Simulation summary

With DFT (PBEsol), we obtain for antifluorite sodium oxide an atomic volume of 14.1 A^3/atom. In the lab, it shows a volume of 14.25 Å³/atom (diffraction).
Calculations on NbPt₂Al₃(1 1 0) surface (Pmc2₁) (7.4 Å film) with MACE-MPA-0 (machine-learned potential) yield a surface energy σ of 1.51 J/m^2.
Calculations on Si replacing P (SiP) (site 1 of 2) in Al₃InGa₂P₃As₃ (Cm) (1 in 9) with DFT (PBE) (remark: doubtful: it includes the strain energy of another functional's geometry) yield a substitutional energy of 1.93 eV.
With DFT (PBEsol), we obtain for the (1 1 1) surface plane of Mg₃P₂ (magnesium phosphide) (Pn-3m) (10.4 Å film) a surface energy σ of 0.46 J/m^2.
Calculations on Sc6GaTe2 (P-62m) with r2SCAN meta-GGA yield a D(E) averaged from about 0.4 eV below to about 0.4 eV above E_F of 0.968 states/eV per atom.
Calculations on gamma-TiCu(1 0 0) surface (P4/nmm) (6.2 Å film) with DFT (PBE) yield a computed bandgap energy of 0.00 eV.
Calculations on Au₃Mg₂(0001) surface (P-3m1) (11.2 Å film) with r2SCAN meta-GGA (remark: doubtful: it includes the strain energy of another functional's geometry) yield a surface energy σ of 0.79 J/m^2.
Calculations on β-germanium nitride(0001) surface (6.2 Å film) with PET-OMAD-S+D3(BJ) (machine-learned potential) yield a surface energy σ of 2.34 J/m^2.
With DFT (PBE), we obtain for the (0001) surface of MgCuO3 (R-3) (18.2 Å film) an E_vac − E_F of 7.19 eV.
With DFT-LDA, we obtain for ScZnInO₄(11-20) surface (R3m) (5.2 Å film) a computed smallest valence-to-conduction band gap at the same k-point of 1.519 eV.
Calculations on AlIn₃O₆ (R3) with DFT-LDA yield an atomic volume of 11.3 A^3/atom.
With PET-OMat-S (machine-learned potential), we obtain for chalcopyrite copper gallium sulfide (I-42d) an atomic volume of 19.1 A^3/atom. In experiments on it, the volume is 18.72 Å³/atom (diffraction).
Calculations on Li₃Al₂GaO₆(10-10) surface (P31m) (9.3 Å film) with HSE06@PBE yield a computed smallest valence-to-conduction band gap at the same k-point of 3.698 eV.
With DFT-LDA, we obtain for the (001) surface of TiVSi4 (P2/c) (5.8 Å film) a surface energy σ of 2.33 J/m^2.
With MACE-MPA-0 (machine-learned potential), we obtain for CaPbTi₂O₆ (Pmm2) (remark: doubtful: it relaxed to a cell whose proportions differ from the given one's by over 8%) an atomic volume of 13.8 A^3/atom.
Calculations on a neutral Ti vacancy (VTi) in HfTiSi₄ (Amm2) (30-atom cell, from the pure elements) with MACE-MPA-0 (machine-learned potential) yield an E_form of 3.29 eV.
With PET-OMat-S (machine-learned potential), we obtain for Al₄SbAs₃ (P-43m) an atomic volume of 25.1 A^3/atom.
With AM05, we obtain for the (111) surface of NiSi2 (Fm-3m) (6.3 Å film) a computed bandgap energy of 0.00 eV.
With DFT (PBE), we obtain for a film, in (11-20) orientation, of CrNiTe₂ (about 8 Å thick, with S for the outermost Te) (remark: doubtful) a D(E) averaged from about 0.2 eV below to about 0.2 eV above E_F of 0.678 states/eV per atom, a spin polarization near the Fermi level of 62.18 % and a max. atomic spin moment m_s of 3.241 μB.
With DFT (PBEsol), we obtain for a neutral Sn-on-Si antisite (next to 1 Ge and 3 Si) in Sn2Ge7Si7 (C2) (32-atom cell) a computed largest energy gap near the Fermi level of 0.300 eV and a computed gap between the highest occupied and lowest unoccupied levels of 0.300 eV.
Calculations on B2 cesium chloride with PW91 yield a computed largest energy gap near the Fermi level of 5.339 eV and a computed gap between the highest occupied and lowest unoccupied levels of 5.339 eV. In the lab, CsCl (Pm-3m) shows a band gap of 8.3 eV.
With DFT-LDA, we obtain for Al₆PAs₅ (Cm) a lattice parameter a of 20.60 Å, a lattice parameter b of 3.969 Å and a c of 6.875 Å.
With MACE-MPA-0 (machine-learned potential), we obtain for MgSnO2 (P21/m) an atomic volume of 16.6 A^3/atom.
Calculations on Sb replacing Nb (SbNb) (next to 4 S and 2 Se) in NbWSSe₃ (Pmm2) (1 in 4) with rVV10 yield a D(E) averaged from about 0.4 eV below to about 0.4 eV above E_F of 0.426 states/eV per atom.
With r2SCAN meta-GGA, we obtain for MgZnSi₂O₆ (R3) an atomic volume of 8.9 A^3/atom.
Calculations on Se replacing Cl (SeCl) in rock-salt lithium chloride (Fm-3m) (1 in 27) with PBE+D4 yield a total magnetic moment per cell of 1 μB and a max. atomic spin moment m_s of 0.448 μB.
Calculations on the (0 1 0) surface plane of Al₂Se₃ (aluminum selenide) (Cc) (6.7 Å film) with DFT-LDA (remark: doubtful: it includes the strain energy of another functional's geometry) yield a surface energy σ of 0.11 J/m^2.
With DFT (PBEsol), we obtain for GeSiN₂O(0 0 1) surface (P2₁) (19.3 Å film) an electron affinity of 3.74 eV.
With PBE+D3(BJ), we obtain for a sheet of ZrSnS4 (P2/m) (1 layer) an electron effective mass of 0.36 m₀.
With DFT (PBEsol), we obtain for Li₂ScBiS₄(0 1 0) surface (C2/m) (5.7 Å film) an electron affinity of 4.27 eV.
With DFT (PBE), we obtain for a neutral Si vacancy in Ta3NbSi4C8 (I-4m2) (32-atom cell) a D(E) averaged from about 0.4 eV below to about 0.4 eV above E_F of 0.362 states/eV per atom.
Calculations on RuCoNiSi₆(1 0 0) surface (Imm2) (5.7 Å film) with DFT-LDA yield an E_vac − E_F of 4.91 eV.